Calculated properties

Within r²SCAN+rVV10, Hg2PCl2 [C2/m] is found to have a K/G of 3.37, a speed of sound (longitudinal) of 3.38 km s⁻¹, a v_t of 1.56 km s⁻¹, a Debye sound velocity v_D of 1.76 km s⁻¹, a Debye temperature θ_D of 183 K and a theoretical minimum κ_L of 0.44 W/mK. Within r2SCAN meta-GGA, PdGdP [P6_3/mmc] (remark: metallic, and in good metals electrons carry most of the heat) is found to have a K/G of 2.44, a speed of sound (longitudinal) of 4.68 km s⁻¹, a v_t of 2.41 km s⁻¹, a Debye sound velocity v_D of 2.70 km s⁻¹, a Debye temperature θ_D of 300 K and a theoretical minimum κ_L of 0.74 W/mK. 4H(b)-tantalum diselenide was studied in r²SCAN+rVV10 (remark: metallic, and in good metals electrons carry most of the heat), where its K/G equals 1.50, its speed of sound (longitudinal) equals 3.18 km s⁻¹, its v_t equals 1.89 km s⁻¹, its Debye sound velocity v_D equals 2.09 km s⁻¹, its Debye temperature θ_D equals 222 K and its theoretical minimum κ_L equals 0.49 W/mK. Experiment gives TaSe2 (1T, commensurate CDW (star-of-David), triclinic AC stacking, P-1) a Debye temperature of 206 K (single crystal, calorimetric, specific heat). Within r²SCAN+U, VInF3 [Pm-3m] is found to have a K/G of 2.71, a speed of sound (longitudinal) of 4.85 km s⁻¹, a v_t of 2.41 km s⁻¹, a Debye sound velocity v_D of 2.71 km s⁻¹, a Debye temperature θ_D of 329 K and a theoretical minimum κ_L of 0.90 W/mK. Ag2Cr3NbS8 [C2] was studied in r2SCAN meta-GGA, where its K/G equals 3.66, its speed of sound (longitudinal) equals 5.09 km s⁻¹, its v_t equals 2.28 km s⁻¹, its Debye sound velocity v_D equals 2.57 km s⁻¹, its Debye temperature θ_D equals 286 K and its theoretical minimum κ_L equals 0.75 W/mK. Within r2SCAN meta-GGA, SnAuRh2 [Fm-3m] (remark: metallic, and in good metals electrons carry most of the heat) is found to have a K/G of 3.76, a speed of sound (longitudinal) of 4.42 km s⁻¹, a v_t of 1.96 km s⁻¹, a Debye sound velocity v_D of 2.21 km s⁻¹, a Debye temperature θ_D of 261 K and a theoretical minimum κ_L of 0.73 W/mK. Zn3Au2NiSc3 [P-62m] was studied in r2SCAN meta-GGA (remark: metallic, and in good metals electrons carry most of the heat), where its K/G equals 3.64, its speed of sound (longitudinal) equals 4.23 km s⁻¹, its v_t equals 1.90 km s⁻¹, its Debye sound velocity v_D equals 2.14 km s⁻¹, its Debye temperature θ_D equals 246 K and its theoretical minimum κ_L equals 0.67 W/mK. Within r2SCAN meta-GGA, Y2ScPtGa3Ge2 [Amm2] (remark: metallic, and in good metals electrons carry most of the heat) is found to have a K/G of 2.44, a speed of sound (longitudinal) of 4.40 km s⁻¹, a v_t of 2.27 km s⁻¹, a Debye sound velocity v_D of 2.54 km s⁻¹, a Debye temperature θ_D of 283 K and a theoretical minimum κ_L of 0.70 W/mK. LaTeCl [P4/nmm] was studied in r²SCAN+rVV10, where its K/G equals 2.01, its speed of sound (longitudinal) equals 4.20 km s⁻¹, its v_t equals 2.30 km s⁻¹, its Debye sound velocity v_D equals 2.56 km s⁻¹, its Debye temperature θ_D equals 250 K and its theoretical minimum κ_L equals 0.53 W/mK. Zn3CrN4 [Pmn21] was studied in r2SCAN meta-GGA, where its K/G equals 2.46, its speed of sound (longitudinal) equals 6.83 km s⁻¹, its v_t equals 3.51 km s⁻¹, its Debye sound velocity v_D equals 3.93 km s⁻¹, its Debye temperature θ_D equals 521 K and its theoretical minimum κ_L equals 1.5 W/mK. Within r2SCAN meta-GGA, SnAl2Pt7 [I4/mmm] (remark: metallic, and in good metals electrons carry most of the heat) is found to have a K/G of 3.26, a speed of sound (longitudinal) of 4.22 km s⁻¹, a v_t of 1.97 km s⁻¹, a Debye sound velocity v_D of 2.22 km s⁻¹, a Debye temperature θ_D of 261 K and a theoretical minimum κ_L of 0.71 W/mK. Within r2SCAN meta-GGA, Al5Ir2Ba [Immm] (remark: metallic, and in good metals electrons carry most of the heat) is found to have a K/G of 1.18, a speed of sound (longitudinal) of 4.06 km s⁻¹, a v_t of 2.56 km s⁻¹, a Debye sound velocity v_D of 2.82 km s⁻¹, a Debye temperature θ_D of 304 K and a theoretical minimum κ_L of 0.67 W/mK.